## InNbO4 [C2/m], (001) surface, 13.3 Å film
PBEsol results
calculated minimum direct band gap: 3.171 eV

## ScAgP2Se6 [P-31c], sheet, 3 layers
r²SCAN+D3(BJ) results
calculated minimum direct band gap: 1.862 eV

## Cu2NaKTe2(11-20) slab [P-3m1], 11.0 Å film
HSE06 results
calculated minimum direct band gap: 2.134 eV

## Pb2Sn2S3Se [P4mm], (110) surface, 8.8 Å film
PBEsol results
calculated minimum direct band gap: 0.522 eV

## In3N2P(100) slab [Imm2], 7.4 Å film
HSE06 results
calculated minimum direct band gap: 1.575 eV

## CdCu2GeSSe3(010) slab [Cm], 4.0 Å film
HSE06 results
calculated minimum direct band gap: 2.760 eV

## TlK2Br3(001) slab [Immm], 7.0 Å film
HSE06 results
calculated minimum direct band gap: 4.308 eV

## ordered PbS0.5Se0.5 [I41/amd]
optB88-vdW results
calculated minimum direct band gap: 0.510 eV
lab value: PbS0.5Se0.5 (alloy, Fm-3m): band gap 0.33 eV (300 K)

## Mo2S2SeTe [Cm], 2D slab, 1 layer
LDA results
calculated minimum direct band gap: 1.454 eV

## AlIn2N2As(100) slab [Imm2], 7.3 Å film
r2SCAN results
calculated minimum direct band gap: 1.184 eV

## orthorhombic ZnSnN2 [Pna21], (010) surface, 10.1 Å film
PBEsol results
calculated minimum direct band gap: 0.509 eV

## ordered In0.8Ga0.2P(100) slab [I-4], 18.3 Å film
optB88-vdW results
calculated minimum direct band gap: 1.166 eV
lab value: bulk In0.8Ga0.2P (alloy, F-43m): band gap 1.54 eV (single crystal, 300 K, direct, absorption)

## ordered BaS0.2Se0.8(100) slab [Immm], 9.2 Å film
PBEsol results
calculated minimum direct band gap: 1.879 eV

## ZnCsBr3(110) slab [C2/m], 7.7 Å film
WC results
calculated minimum direct band gap: 3.930 eV

## AgBSe2, (110)-oriented film, about 8 Å thick (on the ordered crystal's own axes), with Te for the outermost Se
HSE06 results
calculated minimum direct band gap: 2.145 eV

## SnSSe [C2/c], sheet, 1 layer
HSE06+D3 results
calculated minimum direct band gap: 2.088 eV

## AgPt2Te3(0001) slab [P-3m1], 5.2 Å film
r2SCAN results
calculated minimum direct band gap: 1.112 eV

## K2MgGeS4 [C2]
WC results
calculated minimum direct band gap: 3.078 eV

## Al2BAs3(010) slab [Imm2], 11.4 Å film
GW (G0W0@r²SCAN) results
calculated minimum direct band gap: 1.876 eV

## Sc3Ga2N5 [Immm], (001) surface, 7.7 Å film
HISS results
calculated minimum direct band gap: 1.382 eV

## Ga2MgGeO6(110) slab [C2/c], 12.9 Å film
HSE06 results
calculated minimum direct band gap: 4.122 eV

## TiSi2-type Al2Ru
HSE12s results
calculated minimum direct band gap: 1.640 eV

## tetragonal BiOBr [P4/nmm], sheet, 1 layer
HSE06+D3 results
calculated minimum direct band gap: 4.048 eV
lab value: bulk BiOBr (P4/nmm): smallest direct gap 3.0 eV (293 K, optical absorption)

## Nb2SnBaO8 [C2/m]
HSE03 results
calculated minimum direct band gap: 5.844 eV

## CdZn4SeTe4 [Imm2], (100) surface, 6.4 Å film
HSEsol results
calculated minimum direct band gap: 2.506 eV

## alpha-cristobalite aluminium phosphate(110) slab, 10.2 Å film
LDA results
calculated minimum direct band gap: 5.228 eV

## Bi2SSeI2 [Pm]
HSE06+D3 results
calculated minimum direct band gap: 2.331 eV
orientationally averaged effective hole mass (harmonic average): 1.366 m_0

## KTlS [P21/m], (100) surface, 22.2 Å film
r2SCAN results
calculated minimum direct band gap: 2.081 eV

## Al2Ga3N2Sb3(010) slab [Cm], 7.7 Å film
PBEsol results
calculated minimum direct band gap: 0.927 eV

## CaCdPH [P63mc], (11-20) surface, 4.2 Å film
HSE06 results
calculated minimum direct band gap: 2.928 eV

## WSTe [Pm], 2D slab, 2 layers
optB88-vdW results
calculated minimum direct band gap: 1.105 eV

## ZnCaBaP2(100) slab [Cmc21], 8.3 Å film
HSE12s+SOC results
calculated minimum direct band gap: 1.401 eV